[DFT-PBE] TiSiO4 [Pnc2], (001)-plane biaxial strain: -3%, cell clamped out of plane: average distance from each atom to its closest neighbor = 1.752 Å, shortest center-to-vertex distance in the Si coordination polyhedron = 1.699 Å, longest Si–neighbour distance in the first coordination sphere = 1.877 Å
[DFT-PBE] Si4Ge3C [P-43m], -1.5% uniaxial strain along [111]: density of states at the Fermi level = 0.061 states/eV per atom, E(ε) − E(0) = 2.444 meV per atom, σ_uniaxial (tensile > 0) = -2.721 GPa
[DFT-PBEsol] Ba2ZrTiO6 [P4/mmm], +0.5% isotropic strain within the (100) plane (remark: without LO-TO splitting): highest optical phonon frequency at Γ = 678 cm^-1
[DFT-PBE] cubic perovskite PbSnO3 [Pm-3m]: cell volume per atom = 14.0 A^3/atom [measured: PbSnO3 (Fd-3m): volume = 15.39 Å³/atom (diffraction)]